First-principles data

BaMn2Sb2 (I4/mmm, no. 139); RPBE; calculated smallest direct band-gap energy E_g,dir: 0.50 eV [experiment: band gap 0.41 eV (tetragonal ThCr2Si2-type, four-probe electrical resistivity)]
scheelite-type BaMoO4, at the r²SCAN equilibrium geometry; r2SCAN0; calculated smallest direct band-gap energy E_g,dir: 6.65 eV [experiment: band gap 4.43 eV (Urbach fit of absorption edge)]
bismuthinite (Bi2S3) (Pnma), on the r2SCAN+rVV10 structure; r2SCANh; calculated smallest direct band-gap energy E_g,dir: 2.11 eV [experiment: Bi2S3 (Pnma): smallest direct gap 1.7 eV (electrodeposited film)]
Pr2Te4O11 (C2/c, no. 15), at the r²SCAN equilibrium geometry; hybrid DFT (HSE06) (remark: 4f levels left out); calculated smallest direct band-gap energy E_g,dir: 4.84 eV
CsB3O5 (P212121), on the r2SCAN structure; G₀W₀@HSE06; calculated smallest direct band-gap energy E_g,dir: 9.29 eV [experiment: optical gap 7.42 eV (absorption edge)]
B20 OsSi, at the r²SCAN equilibrium geometry; HISS; calculated smallest direct band-gap energy E_g,dir: 1.49 eV [experiment: band gap 0.34 eV (direct)]
stannite Cu2CdSnSe4 (I-42m); B3LYP; calculated smallest direct band-gap energy E_g,dir: 0.79 eV [experiment: band gap 0.89 eV (tetragonal)]
α-SrAl2O4, at the r²SCAN equilibrium geometry; G₀W₀@HSE06; calculated smallest direct band-gap energy E_g,dir: 7.87 eV [experiment: optical gap 6.5 eV (onset of fundamental absorption in VUV spectra)]